First-principles data

Ca₂CdSeO₆ (R3̄, #148) by r2SCAN (remark: without LO-TO splitting) → top zone-centre optical mode 712 cm⁻¹
NbRh (P2/m, #10), at 12 GPa by PBEsol (remark: without LO-TO splitting) → top zone-centre optical mode 242 cm⁻¹
Sr₃BPO₃ (P6₃/mmc, #194) by PBEsol (remark: without LO-TO splitting) → top zone-centre optical mode 1243 cm⁻¹
Mg2ScSn (P4/mmm) by SOGGA (remark: without LO-TO splitting) → top zone-centre optical mode 276 cm⁻¹
TiZrSi2 (C2/m) by PET-MAD-S 1.6 (machine-learned potential) (remark: without LO-TO splitting) → top zone-centre optical mode 354 cm⁻¹
HfSn₃SSe₇ (P3m1, #156) by PET-OMat-S+D3(BJ) (machine-learned potential) (remark: without LO-TO splitting) → top zone-centre optical mode 307 cm⁻¹
Cs2CaCd2S4 (C2/m), +2.4% uniaxial strain along [100] by PBEsol (remark: without LO-TO splitting) → top zone-centre optical mode 289 cm⁻¹
InAlGa₂Se₆ (Cm, #8) by HSE06 (remark: without LO-TO splitting) → top zone-centre optical mode 313 cm⁻¹
Na₄RaP₂ (R3̄m, #166) by PET-MAD-S 1.6 (machine-learned potential) (remark: without LO-TO splitting) → top zone-centre optical mode 252 cm⁻¹
NiPdZn₂As₂ (P4̄m2, #115), -0.75% [100] uniaxial strain by PBEsol (remark: without LO-TO splitting) → top zone-centre optical mode 240 cm⁻¹
HgZn₇S₄Se₄ (P3m1, #156) by PBEsol (remark: without LO-TO splitting) → top zone-centre optical mode 330 cm⁻¹
AuCu2SbS4 (I-42m), +1% uniaxial strain along [001] by r2SCAN (remark: doubtful: the cell may not be fully relaxed; without LO-TO splitting) → top zone-centre optical mode 319 cm⁻¹
CsNaLa₂O₄ (P6̄m2, #187) by PET-OMat-S+D3(BJ) (machine-learned potential) (remark: without LO-TO splitting) → top zone-centre optical mode 437 cm⁻¹
Hg3ZnTe4 (Amm2), at 2 GPa by r2SCAN (remark: without LO-TO splitting) → top zone-centre optical mode 173 cm⁻¹
YZnSn2 (P4/nmm), +1% biaxial strain in the (001) plane, other dimensions held by PBEsol (remark: without LO-TO splitting) → top zone-centre optical mode 178 cm⁻¹
sodium selenide (Fdd2, #43) by PBEsol (remark: without LO-TO splitting) → top zone-centre optical mode 215 cm⁻¹
TiRuCN (P3̄m1, #164) by PBEsol (remark: without LO-TO splitting) → top zone-centre optical mode 671 cm⁻¹
Sr2FeO3 (Immm) by HSE06 (remark: doubtful; without LO-TO splitting) → top zone-centre optical mode 556 cm⁻¹
InGa₂PAs₂ (P3m1, #156) by PBEsol (remark: without LO-TO splitting) → top zone-centre optical mode 346 cm⁻¹
Pb₄SnSe₂Te₃ (R3m, #160), -4.5% (0001) biaxial strain, out-of-plane dimension fixed by PBEsol (remark: without LO-TO splitting) → top zone-centre optical mode 160 cm⁻¹
CsK₄H₅ (C2/m, #12) by PBEsol (remark: without LO-TO splitting) → top zone-centre optical mode 752 cm⁻¹
TaW₅Nb₂ (I4/mmm, #139) by HSE06 (remark: without LO-TO splitting) → top zone-centre optical mode 267 cm⁻¹
Mg₅Y (Cmmm, #65), +1.2% [001]/[100] shear strain by HSE12s (remark: without LO-TO splitting) → top zone-centre optical mode 237 cm⁻¹
beta-TaNO (P21/c), +1% biaxial strain in the (001) plane by r2SCAN (remark: without LO-TO splitting) → top zone-centre optical mode 826 cm⁻¹; vs experiment: unstrained TaNO (P21/c): highest zone-centre phonon = 835 cm⁻¹ (powder, Raman at ambient conditions)